DFT results

Within DFT (r2SCAN), Sr6S5Te (C2/m) (remark: doubtful) is found to have a mean electron mass of 0.42 electron masses.
Within optB88-vdW, D03 Fe3Ge (-2.4% uniaxial strain along [111]) is found to have a volume of 11.5 Å³ per atom. In the lab, unstrained Fe3Ge (P63/mmc) shows a volume of 12.21 Å³/atom (diffraction).